We ran PET-OMAD-S (machine-learned potential) on YSc<sub>2</sub>InN<sub>4</sub> [R3m] and found that its volume is 12.3 Å3/atom.
We ran Stillinger-Weber (force field) on Cd4Zn2Se3Te3 [Cm] (-3.6% uniaxial strain along [010], other dimensions held) and found that its total energy per atom referenced to zero strain is 9.914 meV atom⁻¹ and its applied uniaxial stress (σ > 0 for tension) is -3.228 GPa.
When MgGeO<sub>2</sub> [P4mm] (at 6 GPa) is calculated with HSE06@PBE (remark: doubtful: the step to a band edge, which was taken from another method's bands, may not hold here), the computed lowest direct band-gap energy E<sub>dir</sub> is 2.140 eV.
When InGaNAs [Pm] is calculated with DFT (PBEsol), the ΔH<sub>f</sub> is -0.12 eV atom⁻¹.
We ran DFT (r2SCAN) on WO3 [P-421m] (+2.4% biaxial strain in the (001) plane) and found that its volume is 14.2 Å3/atom. As measured, unstrained WO3 (P21/c) has a volume of 13.24 Å³/atom (diffraction).
We ran MACE-MPA-0 (machine-learned potential) on SnSi<sub>4</sub>C<sub>3</sub>Ge<sub>2</sub> [P3m1] and found that its ΔH<sub>f</sub> is 0.05 eV atom⁻¹.
When Co<sub>3</sub>NiCu<sub>3</sub>Zn [P-6m2] is calculated with MACE-MPA-0 (machine-learned potential), the compression modulus is 161 GPa.
When Pb<sub>5</sub>C<sub>4</sub>Ge [R3m] (at 2 GPa) is calculated with DFT (r2SCAN), the computed band gap is 0.00 eV.
When YSc<sub>4</sub>N<sub>5</sub> [C2/m] (-4.5% equibiaxial strain in (010)) is calculated with DFT (PBE), the a-axis length is 10.30 Å, the b lattice parameter is 3.333 Å, the lattice parameter c is 7.622 Å, the volumetric mass density is 4.937 g/cm³, the average nearest-neighbor distance is 2.168 Å and the shortest Y nearest-neighbour distance is 2.264 Å.
We ran DFT (r2SCAN) on Ba<sub>2</sub>BiTaO<sub>6</sub> [I4/m] (+2.4% uniaxial deformation along [001]) and found that its total energy per atom referenced to zero strain is 5.896 meV atom⁻¹ and its applied uniaxial stress (σ > 0 for tension) is 4.830 GPa.
We ran PET-OMat-S (machine-learned potential) on ordered HfW<sub>0.5</sub>Mo<sub>0.5</sub>O<sub>4</sub> [Cmmm] and found that its compression modulus is 208 GPa.
We ran vdW-DF-cx on InGaS2 [P63mc] and found that its volume is 23.7 Å3/atom.
We ran DFT-LDA on bismuth oxyselenide [I4/mmm] (+4.5% uniaxial deformation along [001]) and found that its lowest zone-center optical phonon frequency (negative if imaginary) is 27.36 cm^-1.
We ran DFT-LDA on zirconium nitride [P6<sub>3</sub>/mmc] (-1% equibiaxial strain in (11-20)) and found that its electronic DOS in a window of about ±0.2 eV centered on the Fermi energy is 0.248 states/eV per atom, its total energy per atom referenced to zero strain is 4.264 meV atom⁻¹ and its average in-plane stress (σ<sub>xx</sub> + σ<sub>yy</sub>)/2 (tensile > 0) is -6.164 GPa.
We ran DFT (PBEsol) on ErAgSn [F-43m] and found that its magnetic moment is 0.88 μB per atom.
We ran WC on Cs<sub>2</sub>PbCdCl<sub>6</sub> [P4/mmm] (+0.5% equibiaxial strain in (001)) and found that its conduction-band effective mass is 0.37 m_e.
When sodium lanthanum titanate [P4/mmm] is calculated with DFT (r2SCAN), the ΔH<sub>f</sub> is -3.33 eV atom⁻¹.
When TiHfC2 [P63mc] is calculated with DFT (PBEsol), the ΔH<sub>f</sub> is -0.41 eV atom⁻¹.
When HfWO5 [I4mm] is calculated with DFT (PBEsol) (remark: doubtful), the hole effective mass m<sub>h</sub>* harmonically averaged over directions is 1.547 m_e.
When cubic perovskite strontium ferrate(IV) is calculated with PBE+U, the volume is 12.0 Å3/atom.
When Pb<sub>2</sub>AlNbO<sub>6</sub> [P4/mmm] (-1% equibiaxial strain in (001)) is calculated with DFT (PBE) (remark: doubtful), the average high-frequency dielectric constant is 7.011.
We ran vdW-DF on NaZnHBr<sub>2</sub> [Pmmm] (at 5 GPa) and found that its volume is 19.0 Å3/atom.
We ran TPSS on ordered AlAs<sub>0.5</sub>Sb<sub>0.5</sub> [R3m] and found that its hole effective mass m<sub>h</sub>* harmonically averaged over directions is 0.248 m_e.
When rock-salt SnP [Fm-3m] is calculated with DFT (PBE), the compression modulus is 74 GPa.